Within HSE06, tetragonal Ag₂GaAlTe₄ (space group I-4) is found to have a calculated band gap of 1.64 eV.

Within r²SCAN, monoclinic KNi₂Sb₂ (space group C2/m) is found to have a calculated band gap of 0.00 eV.

tetragonal MnMo₂O₆ (space group P4₂/mnm) was studied in r2SCAN+U, where its calculated band gap equals 0.00 eV.

monoclinic Ca₄MgO₅ (space group C2/m) was studied in r²SCAN, where its calculated band gap equals 4.47 eV.

orthorhombic cesium lead bromide (space group Cmcm) was studied in HSEsol, where its calculated band gap equals 3.43 eV.

Within r2SCAN+rVV10, cotunnite-type stannous chloride (space group Pnma) is found to have a calculated band gap of 2.95 eV. Experiment gives it a band gap of 3.9 eV (300 K, diffuse reflectance).

Within HSE06, tetragonal strontium hexafluorosilicate (space group P4₂/mcm) is found to have a calculated band gap of 9.76 eV.

cubic CsAu₂Sb (space group Fd-3m) was studied in HSE06, where its calculated band gap equals 1.62 eV.

Within HSE06, rhombohedral barium hexafluorogermanate (space group R-3) is found to have a calculated band gap of 8.69 eV.

4H-germanium was studied in HSE06, where its calculated band gap equals 0.61 eV.

Within PBE0, cubic magnesium hexafluorosilicate (space group Fm-3m) is found to have a calculated band gap of 10.75 eV.

tetragonal copper aluminum oxide (space group P4₂/mmc) was studied in HSE06, where its calculated band gap equals 3.02 eV.

Rb3TlO3 (space group C2/m) was studied in r2SCAN+rVV10, where its calculated band gap equals 1.84 eV.

Within HSE06, tetragonal Ruddlesden-Popper Sr3Hf2O7 (space group I4/mmm) is found to have a calculated band gap of 5.27 eV.

Within r²SCAN, trigonal WOs₂Si₂ (space group P-3m1) is found to have a calculated band gap of 0.00 eV.

tetragonal MgCuAs (space group P4/nmm) was studied in HSE06, where its calculated band gap equals 0.21 eV.